Simulation summary

| formula | symmetry | functional | formation enthalpy [eV/atom] | experiment |
|---|---|---|---|---|
| Lu2TeO6 | P42/mnm | GGA-PBE | -2.43 | - |
| silver gold fluoride AgAuF8 | P-1, #2 | r2SCAN+D4 | -1.01 | - |
| PbFCl-type CaHCl | P4/nmm | r2SCAN meta-GGA | -1.75 | formation enthalpy -504.2 kJ/mol, or -1.742 eV per atom (at 298 K) |
| Mg2SiSe4 | Pna21 | r2SCAN meta-GGA | -1.02 | - |
| rubidium neodymium sulfide RbNdS2 | R-3m, #166 | r2SCAN+rVV10 | -2.14 | - |
| Li-Cu-Ga compound Li7Cu2Ga | Imma, #74 | r2SCAN meta-GGA | -0.05 | - |
| tantalum molybdenum boride Ta2MoB2 | P4/mbm, #127 | r2SCAN meta-GGA | -0.77 | - |
| zirconium iridium hydride ZrIrH7 | C2/m, #12 | r2SCAN meta-GGA | -0.29 | - |